Task: estimate the PBEsol result for Pd3B (Pnma, no. 62).
Answer: a-axis lattice constant 5.456 angstrom, unit cell dimension b 7.541 angstrom and lattice parameter c 4.827 angstrom
Experimentally, it has a = 5.464, b = 7.563, c = 4.851 Å (polycrystal, 293 K, Guinier powder X-ray diffraction, on the paper's own axes).

Task: estimate the rev-vdW-DF2 result for vanadium at the Ti position in TiPtS2Se2 (P-3m1, no. 164) (1 in 4).
Answer: a-axis lattice constant 3.583 angstrom, lattice parameter c 10.79 angstrom, average of the 6 shortest interatomic distances from the doping site 2.450 angstrom and volume change per atom -1.592 %

Task: estimate the PBEsol result for a Cd_Cu center (site 1 of 2) in Cu2InGaSe4 (I-4, no. 82) (1 in 8).
Answer: a-axis lattice constant 5.729 angstrom, lattice parameter c 11.47 angstrom, average of the 4 shortest interatomic distances from the doping site 2.633 angstrom and volume change per atom 3.073 %

Q: What does PBE+D3(BJ) give for WMoSe4 (C2/m, no. 12)?
A: The a-axis lattice constant is 26.14 angstrom, the unit cell dimension b is 3.279 angstrom and the lattice parameter c is 5.680 angstrom.

Task: estimate the r2SCAN+D3(BJ) result for AlSe (C2/m, no. 12).
Answer: a-axis lattice constant 10.13 angstrom, unit cell dimension b 3.751 angstrom, mass per unit volume 3.358 g/cm3, mean NN distance 2.449 angstrom, β (conventional cell) 105.8 degrees and average interlayer spacing 5.515 angstrom

Task: estimate the PBEsol result for Zr3Cu4Si2 (P-62m, no. 189).
Answer: a-axis lattice constant 6.302 angstrom, lattice parameter c 3.957 angstrom, mass per unit volume 7.125 g/cm3, mean NN distance 2.490 angstrom and Cu–neighbour distance averaged over the 9 closest atoms 2.643 angstrom
When it is measured, a = 6.372, c = 3.98 Å (diffraction).

Q: What does PBE give for an In_Cd center in hexagonal close-packed Cd (1 in 36) (remark: doubtful: the k-mesh, or the interpolation on it, may be too coarse)?
A: The a-axis lattice constant is 3.001 angstrom, the lattice parameter c is 5.961 angstrom, the average of the 12 shortest interatomic distances from the doping site is 3.264 angstrom and the volume change per atom is 0.772 %.

Task: estimate the PBEsol result for Ba2GaTaO6 (P4/mmm).
Answer: a-axis lattice constant 4.008 angstrom and lattice parameter c 8.151 angstrom

Task: estimate the LDA result for PdS2 (Pbca, no. 61).
Answer: a-axis lattice constant 5.465 angstrom, unit cell dimension b 5.526 angstrom and lattice parameter c 7.002 angstrom
In the lab, PdS2 (Pbca) shows a = 5.46, b = 5.541, c = 7.531 Å (powder, on the paper's own axes).

Task: estimate the PBE result for Al2CTe (R3m, no. 160).
Answer: a-axis lattice constant 3.663 angstrom, lattice parameter c 20.21 angstrom, mass per unit volume 4.105 g/cm3, mean NN distance 2.158 angstrom and closest atom–atom distance 1.947 angstrom

Task: estimate the PBEsol result for a Se_N center (site 3 of 6) in In2Ga3AlN6 (P3m1, no. 156) (1 in 24).
Answer: a-axis lattice constant 3.315 angstrom, lattice parameter c 16.38 angstrom, average of the 4 shortest interatomic distances from the doping site 2.422 angstrom and volume change per atom 3.658 %

Task: estimate the PBEsol result for a Cd_Li center (9-fold site) in Na3As-type Li3P (under +2% of biaxial strain in the (0001) plane, 1 in 54).
Answer: a-axis lattice constant 4.314 angstrom, lattice parameter c 7.498 angstrom, average of the 9 shortest interatomic distances from the doping site 2.787 angstrom and volume change per atom 0.021 %